Computed values

We ran HSE06 hybrid DFT on YTaO4 (Cmc21, No. 36) and found that its theoretical bandgap energy is 5.08 eV. In the lab, YTaO4 (phase not stated) shows an optical gap of 5.0 eV (luminescence excitation spectrum).

We ran PET-OMat-S (machine-learned potential) on NiZn2In (P63/mmc, No. 194) and found that its B_0 is 90 GPa.

We ran r2SCAN meta-GGA on SbGa3Se4Te2 (Cm, No. 8) (-0.8% uniaxial strain along [100]) and found that its unit-cell parameter a is 13.37 Å, its lattice parameter b is 3.989 Å, its unit-cell parameter c is 12.96 Å, its theoretical density is 5.027 g/cm^3, its mean nearest-neighbor separation is 2.460 Å and its smallest first-neighbour distance of gallium is 2.375 Å.

When YZrPt2 (P4/mmm) is calculated with DFT (PBEsol), the frequency of the lowest Γ-point optical mode (negative values denote imaginary frequencies) is 64.79 cm⁻¹.

When CsPdO6Br (P312) is calculated with DFT (PBEsol), the atomic volume is 16.4 Å^3/atom.

When In4SiS3 (P2/c) is calculated with DFT (PBEsol), the DOS near E_F (about ±0.4 eV) is 0.250 states/eV per atom, the Hill shear modulus is 31.31 GPa, the Young's modulus (Voigt–Reuss–Hill average) is 80.99 GPa, the frequency of the highest optical mode at Γ in the computed cell is 284.0 cm⁻¹, the relative energy E_rel (reference: I4/mmm ordering) is 9.818 meV per atom and the ν_H is 0.293.

We ran r2SCAN meta-GGA on SrPdP (P63/mmc) and found that its B_0 is 81 GPa.

We ran r2SCAN meta-GGA on TiMoSiC3 (P3m1, No. 156) and found that its atomic volume is 12.1 Å^3/atom.

We ran HSE06 hybrid DFT on CeSF (P4/nmm) (+0.75% biaxial strain in the (001) plane) and found that its largest local spin magnetic moment μ_spin is 0.975 μB.

When Hf2ZrNi4Sb4 (I-42m, No. 121) is calculated with DFT-LDA, the theoretical E_g (direct) is 0.983 eV.

When cubic SrTiO3 (-2.4% biaxial strain in the (111) plane) is calculated with DFT (PBEsol), the atomic volume is 11.4 Å^3/atom. In the lab, unstrained SrTiO3 (Pm-3m) shows a volume of 11.91 Å³/atom (diffraction).

We ran PET-MAD-S 1.6 (machine-learned potential) on Nb3Zn2 (I4/mmm) and found that its Hill shear modulus is 29.24 GPa, its Young's modulus (Voigt–Reuss–Hill average) is 81.25 GPa, its second-order elastic constant C11 is 163.5 GPa, its second-order elastic constant C12 is 107.7 GPa, its second-order elastic constant C13 is 86.90 GPa and its second-order elastic constant C33 is 211.8 GPa.

We ran HSE06 hybrid DFT on Nb3GeN (Cmcm) and found that its theoretical bandgap energy is 0.00 eV.

When C8H6S2 (P21/c, No. 14) is calculated with rVV10, the Hill shear modulus is 3.10 GPa, the Young's modulus (Voigt–Reuss–Hill average) is 8.61 GPa and the ν_H is 0.387.

We ran r2SCAN meta-GGA on CdTiTeO6 (P-31m) and found that its theoretical density is 5.497 g/cm^3, its mean nearest-neighbor separation is 1.984 Å, its unit-cell parameter a is 5.253 Å and its unit-cell parameter c is 9.705 Å.

We ran r2SCAN meta-GGA on ZnY2GeN4 (I-42m, No. 121) and found that its directionally averaged hole effective mass (harmonic mean) is 1.609 m0.

We ran TM on Mo4GaTe4Se4 (F-43m, No. 216) (+1.5% biaxial strain in the (001) plane, other dimensions held) (remark: doubtful: the smearing may have much effect on the result) and found that its spin polarization around the Fermi energy is -13.39 % and its largest local spin magnetic moment μ_spin is 0.204 μB.

We ran DFT (PBEsol) on CuScSe2 (P3m1, No. 156) and found that its unit-cell parameter a is 3.888 Å, its unit-cell parameter c is 6.208 Å, its theoretical density is 5.444 g/cm^3 and its mean nearest-neighbor separation is 2.447 Å. Measurements on CuScSe2 (trigonal, P-3) find a density of 5.39 g/cm³ (X-ray).

When FeNi3 (I4/mmm) (on the lattice of FePd3) is calculated with PBEsol+SOC, the DOS near E_F (about ±0.2 eV) is 1.275 states/eV per atom, the largest local spin magnetic moment μ_spin is 3.084 μB and the magnitude of the largest atomic orbital magnetic moment is 0.077 μB. Measurements on unstrained FeNi3 (Cu3Au type, Pm-3m) find an ordered moment of 2.99 μB (for Fe, ordered state).

When LaMn3O4 (Pm-3n, No. 223) is calculated with HSE06 hybrid DFT, the DOS near E_F (about ±0.4 eV) is 0.134 states/eV per atom, the spin polarization around the Fermi energy is -71.41 %, the Hill shear modulus is 36.34 GPa, the Young's modulus (Voigt–Reuss–Hill average) is 100.3 GPa, the second-order elastic constant C11 is 260.9 GPa and the second-order elastic constant C12 is 77.71 GPa.

When In2PbFeCl6 (R-3) is calculated with PBEsol+DMFT, the maximum long-time d-shell magnetic moment in the paramagnetic phase is 3.857 μB and the instantaneous d-shell moment (maximum over sites) is 3.877 μB.

We ran evGW0@r²SCAN on SrPbW2O8 (I-4) and found that its theoretical bandgap energy is 6.00 eV.

When Sc5In2N7 (C2/m, No. 12) (C2/m order with 33% unlike pairs) is calculated with WC (remark: doubtful: it includes the strain energy of another functional's geometry), the energy per atom referenced to the C2/m-ordered phase with 38% unlike pairs is 0.363 meV per atom.

We ran DFT (PBEsol) on Mn5Mo2 (I4/mmm, No. 139) (remark: doubtful) and found that its DOS near E_F (about ±0.2 eV) is 1.258 states/eV per atom, its spin polarization around the Fermi energy is 48.77 %, its Hill shear modulus is 73.57 GPa, its Young's modulus (Voigt–Reuss–Hill average) is 190.6 GPa, its second-order elastic constant C11 is 183.9 GPa and its second-order elastic constant C12 is 100.1 GPa.

We ran PET-OMat-S (machine-learned potential) on Cd3Y3AgCuZn (P-6) and found that its Hill shear modulus is 27.28 GPa, its Young's modulus (Voigt–Reuss–Hill average) is 72.17 GPa, its second-order elastic constant C11 is 98.99 GPa, its second-order elastic constant C12 is 45.17 GPa, its second-order elastic constant C13 is 58.88 GPa and its second-order elastic constant C33 is 86.72 GPa.

We ran rVV10 on AuAlSnSe4 (I-4) and found that its theoretical bandgap energy is 0.28 eV.

When AuSi6F5 (Cmcm, No. 63) is calculated with HSE06+D3(BJ), the effective mass of electrons is 0.99 m0.

When Ta6W5Ru (Immm, No. 71) is calculated with PBEsol+DMFT, the theoretical bandgap energy is 0.00 eV.

We ran DFT-LDA on MoPt3 (Pm-3m, No. 221) (-1.5% biaxial strain in the (001) plane) (remark: doubtful) and found that its average Fermi velocity is 2.852 10⁵ m/s.

We ran vdW-DF-C09 on Pb2Zn2Se3Te (C2, No. 5) and found that its theoretical E_g (direct) is 1.315 eV.

We ran PET-OMat-S (machine-learned potential) on Hf3B4 (Immm) (at 5 GPa) and found that its atomic volume is 11.4 Å^3/atom.

We ran DFT (PBEsol) on TiPd2 (I4/mmm, No. 139) (-3% uniaxial strain along [100]) and found that its atomic volume is 14.9 Å^3/atom.